With PBE, we obtain for TaTiCo6 (P-6m2) a volume of 12 Å³ per atom. With PET-OMAD-S (machine-learned potential), we obtain for rock-salt calcium monoselenide a shear modulus (Hill average) of 32.33 GPa, a Young's modulus (Hill average) of 79.14 GPa, an elastic constant C11 of 111.3 GPa, an elastic constant C12 of 16.00 GPa, an elastic constant C44 of 24.83 GPa and a highest zone-centre vibration of the computed cell of 191.8 cm⁻¹. In the lab, unstrained Ag (Fm-3m) shows a resistivity of 1.63 μΩ cm (bulk) and an electron–phonon coupling constant of 0.13 (recommended thermodynamic lambda). In the lab, unstrained Ag (fcc, Fm-3m) shows a resistivity of 1.62 μΩ cm (293 K). Calculations on metallic silver (Ag) (+0.75% equibiaxial strain in (001)) with r²SCAN yield a resistivity from phonons at 300 K (in the basal plane) of 1.813 μΩ cm, a resistivity from phonons at 300 K (along c) of 1.805 μΩ cm, an electron-phonon coupling constant λ of 0.143 and an electrons' mean free path at 300 K of 48.58 nm. With PBEsol, we obtain for C15 HfZn2 a density of states within about 0.2 eV of the Fermi level of 1.124 states/eV per atom, a Drude plasma energy (mean over directions) of 3.934 eV and a resistivity times mean free path, ρλ (mean over directions) of 9.290 10⁻¹⁶ Ω m². With PBEsol, we obtain for RbAg3Cl4 (Pm-3m) a density of 4.878 g/cm³, a mean distance to the nearest neighbour of 2.862 Å, a lattice constant a of 5.724 Å, a mean distance from Rb to its 6 nearest neighbours of 2.862 Å and a mean distance from Ag to its 6 nearest neighbours of 2.862 Å. With PBEsol, we obtain for LaRh2Si2 (I4/mmm) a bulk modulus of 144 GPa. Calculations on potassium metatantalate (KTaO3) (Pm-3m) (at p = 20 GPa) with PBEsol yield a lowest optical phonon at the zone centre (negative if imaginary) of 131.5 cm⁻¹. Calculations on barium trisulfide (BaS3) (P-421m) (-2% equibiaxial strain in (110)) with PBEsol yield a shear modulus (Hill average) of 28.78 GPa, a Young's modulus (Hill average) of 71.91 GPa, an energy relative to the unstrained cell of 6.186 meV/atom, a mean in-plane stress, positive in tension of -2.106 GPa and a Poisson's ratio (Hill average) of 0.249. Calculations on HfAu2Ga (Fm-3m) with PBEsol yield a formation energy of -0.4 eV per atom. Measurements on LiGaTe2 (I-42d) find a band gap of 2.41 eV (chalcopyrite, single crystal, 298 K). With LDA, we obtain for chalcopyrite LiGaTe2 (I-42d) a calculated band gap of 1.6 eV. Experimentally, SiO2 (P42/mnm) at ambient pressure has a volume of 7.75 Å³/atom (diffraction). Calculations on stishovite (SiO2) (P42/mnm) (at 8 GPa) with r²SCAN yield a volume of 8 Å³ per atom. In the lab, unstrained ZnS (phase not stated) shows a Debye temperature of 339 K. In the lab, unstrained ZnS (sphalerite, F-43m) shows a transverse speed of sound of 2.56 km/s. With PBEsol, we obtain for wurtzite zinc monosulfide (+1.5% equibiaxial strain in (0001)) a transverse speed of sound in a polycrystal of 2.852 km/s and an elastic Debye temperature of 352.0 K. With PBEsol, we obtain for ScPbSe2 (P4/mmm) a density of states within about 0.4 eV of the Fermi level of 0.607 states/eV per atom, a highest zone-centre vibration of the computed cell of 162.1 cm⁻¹ and an energy of mixing from ScSe and PbSe in the Fm-3m structure of 211.5 meV/atom. Calculations on BAlN2 (P-4m2) with PBEsol (remark: without LO-TO splitting) yield a highest zone-center phonon of 940 cm⁻¹. Calculations on MgGeO2 (R-3m) with PBEsol yield an electron effective mass of 0.50 electron masses. Calculations on GaAl2P2As (Cm) with PET-OMat-S (machine-learned potential) (remark: without LO-TO splitting) yield a highest zone-center phonon of 429 cm⁻¹.